First-principles data

With hybrid DFT (HSE06), we obtain for D019 Ni3Sn (uniaxial [1-100] strain of +2.4%) (remark: without LO-TO splitting) a highest-frequency Γ mode without LO–TO splitting of 264 cm⁻¹.
With hybrid DFT (HSE06), we obtain for Ga2InSb2 (P-3m1, trigonal) (remark: without LO-TO splitting) a highest-frequency Γ mode without LO–TO splitting of 162 cm⁻¹.
Calculations on ordered Sn0.5Ge3.5C (I-4m2, tetragonal) (+2% equibiaxial strain in (100), other strain components zero) with DFT (r2SCAN) (remark: without LO-TO splitting) yield a highest-frequency Γ mode without LO–TO splitting of 494 cm⁻¹.
Calculations on HfTaIn4 (P4/mmm, tetragonal) (+1% biaxial strain parallel to (001)) with MACE-MPA-0 (machine-learned potential) (remark: without LO-TO splitting) yield a highest-frequency Γ mode without LO–TO splitting of 169 cm⁻¹.
With DFT (PBEsol), we obtain for CuInSiS4 (I-4, tetragonal) (lattice fixed to that of CuInSiSe4) (remark: without LO-TO splitting) a highest-frequency Γ mode without LO–TO splitting of 462 cm⁻¹.
With hybrid DFT (HSE06), we obtain for Ti3Co (Immm, orthorhombic) (remark: without LO-TO splitting) a highest-frequency Γ mode without LO–TO splitting of 307 cm⁻¹.
Calculations on As4Se5 (P21/m, monoclinic) with rVV10 (remark: without LO-TO splitting) yield a highest-frequency Γ mode without LO–TO splitting of 229 cm⁻¹.
Calculations on Al4As3Bi (P-43m, cubic) with DFT (r2SCAN) (remark: without LO-TO splitting) yield a highest-frequency Γ mode without LO–TO splitting of 387 cm⁻¹.
With DFT (PBEsol), we obtain for LaAuPdIn (R3m) (remark: without LO-TO splitting) a highest-frequency Γ mode without LO–TO splitting of 160 cm⁻¹.
With DFT (r2SCAN), we obtain for Mn2GaSi (P4/mmm, tetragonal) (remark: doubtful; without LO-TO splitting) a highest-frequency Γ mode without LO–TO splitting of 384 cm⁻¹.
As measured, CIN (R3m) at ambient pressure has a highest zone-centre phonon of 2172 cm⁻¹ (78 K, Raman). With vdW-DF2, we obtain for CIN (R3m, rhombohedral) (under an applied pressure of 1 GPa) (remark: without LO-TO splitting) a highest-frequency Γ mode without LO–TO splitting of 2171 cm⁻¹.
Measurements on unstrained NbS2 (3-layer polytype, R3m) find a highest zone-centre phonon of 450 cm⁻¹ (Raman spectroscopy). With optB88-vdW, we obtain for NbS2 (niobium disulphide) (R3m, rhombohedral) (lattice fixed to that of NbSe2) (remark: without LO-TO splitting) a highest-frequency Γ mode without LO–TO splitting of 358 cm⁻¹.